First-principles data

Task: estimate the vdW-DF-cx result for tetragonal BaTiO3 (#99).
Answer: cell volume per atom 12.7 Å^3/atom
Measurements on it find a volume of 12.86 Å³/atom (diffraction).

Q: What does DFT (PBEsol) give for α-CsSb?
A: The cell volume per atom is 45.6 Å^3/atom.
Experimentally, CsSb (P212121) has a volume of 46.16 Å³/atom (diffraction).

Task: estimate the DFT (PBEsol) result for rocksalt PbTe (#225).
Answer: cell volume per atom 33.3 Å^3/atom
In the lab, PbTe (Fm-3m) shows a volume of 29.18 Å³/atom (diffraction).

Task: estimate the PBE+D3(BJ) result for InGaSe2 (R3m).
Answer: cell volume per atom 26.6 Å^3/atom